DFT results

HSE06@PBE run on MgPbCl₂Br₂ [Cm, #8] finished: theoretical bandgap energy = 3.91 eV
GW (G₀W₀@PBE) run on MgZnO₂ [P4/mmm, #123], -4.5% strain along [100], no Poisson relaxation finished: theoretical bandgap energy = 3.72 eV [experimental value: Mg0.5Zn0.5O (alloy): band gap 4.5 eV (film)]
GW (G₀W₀@PBE) run on Al₄PAs₂Sb [Pmm2, #25], uniaxial strain ∥ [100]: +2.4% finished: theoretical bandgap energy = 1.43 eV
rev-vdW-DF2 run on Mo₂S₃Se [P3m1, #156] finished: theoretical bandgap energy = 0.78 eV [experimental value: Mo2S3Se (alloy, P63/mmc): optical gap 1.79 eV (1 layer, photoluminescence)]